Computed values

ScIrSi in Pnma, orthorhombic by the RPA on formation and cohesion (on r2SCAN's orbitals) → E_f (RPA) -1.14 eV per atom, RPA cohesive energy 6.36 eV per atom
NbPSe in Immm, orthorhombic by r2SCAN+rVV10 → V/N 17.4 Å³/atom; vs experimental value: volume 17.15 Å³/atom (diffraction)
Al₃CO₂ in P3, trigonal by r2SCAN+rVV10 → formation energy -1.84 eV per atom
Ga₆Se in P2₁/c, monoclinic by DFT (r2SCAN) → mass density 5.55 g/cm3, energy above the convex hull of competing phases 65 meV/atom, cohesion energy 2.93 eV per atom, DOS at the Fermi level 0.18 per eV per atom